Simulation summary

We ran PBEsol on InAl6P6As (R3m, no. 160) and found that its enthalpy of formation is -0.49 eV atom⁻¹.
When Ba2YO4 (I4/mmm, no. 139) is calculated with SevenNet-0 (machine-learned potential), the lowest zone-center optical phonon frequency (negative if imaginary) is 47.34 cm⁻¹.
We ran LDA on MnTe (F-43m) (remark: without LO-TO splitting) and found that its ω_max(Γ) is 195 cm⁻¹. When MnTe (F-43m) is measured, the highest zone-centre phonon is 190 cm⁻¹ (film, 17 K, Raman scattering).
We ran SCAN on Cr2In (I4/mmm, no. 139) (remark: doubtful: it includes the strain energy of another functional's geometry) and found that its enthalpy of formation is 0.24 eV atom⁻¹.
We ran SOGGA11 on Pb3CdSe4 (R-3m, no. 166) and found that its enthalpy of formation is -0.52 eV atom⁻¹.
We ran MACE-MPA-0 (machine-learned potential) on MgAl2O4 (Cmcm) and found that its enthalpy of formation is -3.02 eV atom⁻¹. Experiment gives MgAl2O4 (spinel, Fd-3m) a formation enthalpy of -2299.9 kJ/mol.
We ran LDA on GaBNP (Pmc21, no. 26) and found that its volume is 11.5 Å³ per atom.
When orthorhombic LaInO3 (Pnma) (-2.25% uniaxial strain along [100]) is calculated with r²SCAN, the lowest zone-center optical phonon frequency (negative if imaginary) is 74.39 cm⁻¹, the ⟨ε∞⟩ is 4.471 and the isotropically averaged refractive index n(λ → ∞) is 2.114.
We ran r²SCAN on Zr2TaC2 (C2/c) (on the lattice of Ti2TaC2) and found that its e-ph coupling constant is 0.391 and its electron MFP at 300 K is 7.378 nm.
We ran r²SCAN on face-centered cubic platinum and found that its volume is 15.3 Å³ per atom. When it is measured, the volume is 15.09 Å³/atom (diffraction).
We ran SCAN0 on YSH (P63/mmc, no. 194) and found that its calculated min. direct gap is 3.913 eV.
When La4S2TeSeH4 (C2/m, no. 12) (biaxially strained by -0.75% in the (010) plane) is calculated with HSE06, the calculated min. direct gap is 2.840 eV.
When CaCd2Zn2Te5 (R3m, no. 160) (uniaxial strain ε = -1.5% along [0001]) is calculated with HSE06 (remark: without LO-TO splitting), the ω_max(Γ) is 233 cm⁻¹.
We ran mBEEF on MoN2 (Fd-3m) and found that its enthalpy of formation is -0.17 eV atom⁻¹.
We ran PBEsol on W2TiCuAl8 (P312, no. 149) (remark: without LO-TO splitting) and found that its ω_max(Γ) is 393 cm⁻¹.
We ran PBEsol on Cs2MgBr4 (I4/mmm, no. 139) and found that its static εr is 7.7.
When Ca2NiPtGa (Imm2) is calculated with HSE06, the average DOS within approximately ±0.2 eV of the Fermi level is 0.352 states/eV per atom, the G_VRH is 32.12 GPa, the polycrystalline Young's modulus (Hill) is 83.30 GPa, the νH is 0.297, the vL (polycrystal) is 4.120 km/s and the polycrystalline shear wave velocity is 2.216 km/s.
We ran PET-OMat-S (machine-learned potential) on stannite Ag2ZnSiS4 and found that its enthalpy of formation is -0.48 eV atom⁻¹.
When ScTaO4 (P21/c) is calculated with PBEsol, the polycrystalline shear wave velocity is 3.855 km/s and the Debye characteristic temperature from elastic data is 562.0 K.
We ran HSE06 on Cd3Ir2Ag (P4/mmm) and found that its enthalpy of formation is 0.13 eV atom⁻¹.
We ran PBEsol on Y2ScRh3 (P4/mmm, no. 123) and found that its average DOS within approximately ±0.2 eV of the Fermi level is 0.452 states/eV per atom, its G_VRH is 40.59 GPa, its polycrystalline Young's modulus (Hill) is 110.3 GPa, its elastic stiffness constant C11 is 187.1 GPa, its elastic stiffness constant C12 is 88.98 GPa and its elastic stiffness constant C13 is 112.4 GPa.
We ran HSEsol on V5RuGe2 (P-4m2, no. 115) and found that its calculated VBM–CBM gap is 0.00 eV.
When InGa3Al4As8 (R3m) is calculated with PBEsol, the lowest zone-center optical phonon frequency (negative if imaginary) is 29.33 cm⁻¹.
We ran PBEsol on In2GaAlSb4 (P3m1, no. 156) and found that its lowest zone-center optical phonon frequency (negative if imaginary) is 27.85 cm⁻¹.